Computed values

Calculations on Ta3Ge2C2 in R-3m with r2SCAN yield a mass density of 12.29 g/cc, a crystal binding energy relative to isolated atoms of 7.10 eV atom⁻¹ and a DOS at EF of 0.278 per eV per atom.

With r2SCAN, we obtain for the (211) surface of Y2Ni2O7 in Fd-3m (no spin) a surface energy per unit area of 1.65 J/m^2.

With r2SCAN, we obtain for Y2CoIn in P4/mmm a bulk modulus K of 68 GPa.

Calculations on Cs2Rb2BaSrTh2O8 in Pma2 with G₀W₀@r2SCAN yield a quasi-particle gap from single-shot GW of 5.38 eV.

With r2SCAN, we obtain for CaLaAlO4 in I4mm an average volume per atom of 12.1 Å³/atom.

With r2SCAN, we obtain for In3Hf6N4 in P-6m2 a shear modulus μ of 91 GPa and an elastic modulus of 230 GPa.

Calculations on Cd2GeSiP4 in I-4 with HSE06 yield a magnetic moment of 0.00 μB per atom.

Calculations on InGa2AlO6 in Pna21 with r2SCAN+rVV10 yield a largest principal effective mass of holes of 13.03 m₀ and an energy separation between the highest and second-highest valence bands at the VBM k-point of 0.07 eV.

Calculations on Al8UW11O48 in P2 with r2SCAN yield a mass density of 5.14 g/cc and a crystal binding energy relative to isolated atoms of 6.41 eV atom⁻¹.

With r2SCAN, we obtain for the (311) face of Na6Sn2(BO3)4(SO4) in Fd-3 (remark: perhaps lowered by a distortion) a surface energy per unit area of 1.07 J/m^2.

With r2SCAN, we obtain for Sr2Ru3O12 in I41/a a bulk modulus K of 36 GPa.

Calculations on Mg8TiHg7 in P4/mmm with r2SCAN yield a mass density of 8.44 g/cc, a formation energy ΔEcp relative to the most competing phases of 46 meV atom⁻¹, a crystal binding energy relative to isolated atoms of 1.52 eV atom⁻¹ and a DOS at EF of 0.25 per eV per atom.

Calculations on Y3Ag2In in P-3m1 with r2SCAN yield a shear modulus μ of 26 GPa and an elastic modulus of 68 GPa.

With HSE06, we obtain for In2P3N7 in Cmc21 a theoretical smallest valence-to-conduction band separation at the same k-point of 1.32 eV and a bandgap calculated with spin–orbit coupling (SOC) of 1.28 eV.

With r2SCAN, we obtain for WNiBe(211) in Imma (treated as non-magnetic) a workfunction of 4.44 eV.

Calculations on Ba3Pt2O7 in Cc with r2SCAN yield a bulk modulus K of 81 GPa.

Calculations on Sc4Mo12N21 in P-62m with r2SCAN yield an average volume per atom of 10.3 Å³/atom.

Calculations on C15 YPt2 with PBEsol, with faces that a learned potential relaxed and DFT didn't yield a nanoparticle formation energy ΔEf at a size of 5 nm, using slab models relaxed only with a machine-learned interatomic potential of -0.820 eV atom⁻¹.

With r2SCAN+rVV10, we obtain for BaAg in Cmcm a bulk modulus K of 25 GPa.

Calculations on Cu2MgSiTeSe3 in Cm with the study of doping limits (r2SCAN, against HSE06's band edges) yield a p-type dopability limit above the valence band edge of -0.15 eV and an upper limit of the Fermi level under n-type doping, measured down from the CBM of 1.21 eV.

With r2SCAN, we obtain for GaAlO3(201) in C2/c a surface energy per unit area of 1.42 J/m^2.

With r2SCAN, we obtain for rosiaite-type strontium metaantimonate a shear modulus μ of 50 GPa and an elastic modulus of 130 GPa.

Calculations on NiPt2 in R-3m with r2SCAN yield a shear modulus μ of 81 GPa and an elastic modulus of 217 GPa.

With PBEsol, we obtain for UBC in Cmcm a formation energy per atom of -0.44 eV atom⁻¹.

With r2SCAN+rVV10, we obtain for CsAg in Pm-3m an average volume per atom of 41.0 Å³/atom.

With r2SCAN, we obtain for gallium(III) sulfide in I-4 a magnetic moment of 0.00 μB per atom.

Calculations on Rh5CuIn6 in P-3m1 with HSE06 yield a theoretical band gap Eg of 0.00 eV.

With r2SCAN+rVV10, we obtain for zinc orthoborate in Pnnm an average volume per atom of 9.4 Å³/atom. Experiment gives Zn3(BO3)2 (Cc) a volume of 11.16 Å³/atom (diffraction).

With r2SCAN, we obtain for PdAu17In36 in P4/mmm an average volume per atom of 23.5 Å³/atom.

With r2SCAN, we obtain for W6Fe6C in Fd-3m a formation energy per atom of 0.05 eV atom⁻¹.

With r2SCAN, we obtain for Sc2TaC2Br in P63/mmc a formation energy per atom of -1.07 eV atom⁻¹.

With r2SCAN+rVV10, we obtain for Ir2Si3Se3 in R-3 a magnetic moment of 0.00 μB per atom.